First-principles data

LaMnSi2 (space group Cmcm), +2% biaxial strain in the (010) plane / PBEsol / volume 18 A^3/atom [observed: unstrained LaMnSi2 (Cmcm): volume 18.86 Å³/atom (293 K, diffraction)]
L12 ScAl3 / PBEsol / volume 17 A^3/atom
Al6PAs5 (space group Pm), biaxial ε∥ = -4.5%, (001) plane / PBEsol / volume 21 A^3/atom
ZrN (space group P63/mmc), +1% uniaxial strain along [0001] / SevenNet-0 (machine-learned potential) / volume 13 A^3/atom [observed: unstrained ZrN (Fm-3m): volume 11.99 Å³/atom (diffraction)]
K3W4O12 (space group Im-3m), +1% uniaxial deformation along [001] / PET-MAD-S 1.6 (machine-learned potential) / volume 13 A^3/atom
Dion–Jacobson RbLaTa2O7, biaxial ε∥ = +3%, (110) plane / PBEsol / volume 16 A^3/atom
Pt4GeSi3 (space group R3m) / PBE / volume 16 A^3/atom
Sn5S2Se2Te (space group Imm2), +1.5% biaxial strain in the (010) plane / PBEsol / volume 27 A^3/atom
InGaBi2 (space group R3m) / MACE-MPA-0 (machine-learned potential) / volume 36 A^3/atom
TaW4GeSi9 (space group I4mm) / MACE-MPA-0 (machine-learned potential) / volume 14 A^3/atom
ScAl2BN4 (space group Cm), 6 GPa / r2SCAN / volume 9 A^3/atom
D023 HfAl3 (space group I4/mmm), +2.25% biaxial strain in the (100) plane / PBE / volume 18 A^3/atom
CsAsI4 (space group Cmmm) / r2SCAN / volume 50 A^3/atom
Sn2OF2 (space group C2/m) / rev-vdW-DF2 / volume 19 A^3/atom [observed: volume 18.87 Å³/atom (diffraction)]
Au2GaAl3 (space group Pmmm), 3 GPa / revPBE / volume 19 A^3/atom
Cu2InGaSe4 (space group I-4), +3% uniaxial deformation along [001] / PET-OMat-S (machine-learned potential) / volume 24 A^3/atom